orthorhombic CrNiB3 (space group #63)
functional: r²SCAN
plasma energy ħω_p: 2.67 eV
rms Fermi velocity ⟨v_F²⟩^(1/2): 2.83 ×10⁵ m/s
λ × ρ_0: 21.5 ×10⁻¹⁶ Ω m²
lowest free-carrier plasma energy: 1.18 eV
maximum plasma energy ħω_p: 3.67 eV
ρλ product along the best axis: 12.1 ×10⁻¹⁶ Ω m²

Sc3Ir2Ga3 (space group P-62m)
functional: r²SCAN
volume-normalised absorption cross-section of a small spherical particle in water over 400–700 nm: 18 μm²/μm³
volume-normalised absorption cross-section of a small spherical particle in water over 700–1350 nm: 3.6 μm²/μm³

SrNi2Fe2O7 (space group I4/mmm)
functional: r2SCAN+U
closest Fe–O contact distance: 1.84 Å
closest Ni–O contact distance: 2.00 Å
closest Sr–O contact distance: 2.79 Å

triclinic C20H12N2O8 (space group #2)
functional: HSE
computed E_g (direct): 2.13 eV
computed energy gap including spin-orbit interaction: 2.13 eV

trigonal Ac3CuMn2O9 (space group #164)
functional: HSE
computed bandgap: 0.00 eV

monoclinic NbV3W (space group #12)
functional: r²SCAN
Bader volume averaged over Nb sites: 16.9 Å³
Bader volume averaged over V sites: 12.1 Å³
Bader volume averaged over W sites: 20.8 Å³

triclinic C11H9F2N5OS (space group #2)
functional: r2SCAN+rVV10
Bader volume averaged over C sites: 9.0 Å³
Bader volume averaged over H sites: 5.0 Å³
Bader volume averaged over O sites: 16.8 Å³
Bader volume averaged over N sites: 13.6 Å³
Bader volume averaged over S sites: 31.1 Å³
Bader volume averaged over F sites: 15.3 Å³

tetragonal RhIr2Pt (space group #99)
functional: r²SCAN
Rh 4d PDOS per atom integrated over occupied states: 8.2
rhodium 4d band centre (filled states only, Fermi level at zero): -3.00 eV
Ir 5d PDOS per atom integrated over occupied states: 7.8
iridium 5d band centre (filled states only, Fermi level at zero): -3.97 eV
Pt 5d PDOS per atom integrated over occupied states: 8.9
platinum 5d band centre (filled states only, Fermi level at zero): -3.88 eV

Ca6Si2Bi (space group Immm)
functional: r²SCAN
electron count per formula unit in the interstitial region: 1.24

orthorhombic BaVSe3 (space group #36)
functional: r2SCAN+rVV10
atomic volume: 25.0 Å³ per atom
expt.: BaVSe3 (P63/mmc): volume 24.87 Å³/atom (diffraction)

monoclinic VCoSi (space group #11)
functional: r²SCAN
DOS at E_F: 0.44 per eV per atom

orthorhombic TlThCl5 (space group #71)
functional: r2SCAN+rVV10
⟨q_Bader⟩(Tl): 0.81 e
⟨q_Bader⟩(Th): 2.62 e
⟨q_Bader⟩(Cl): -0.69 e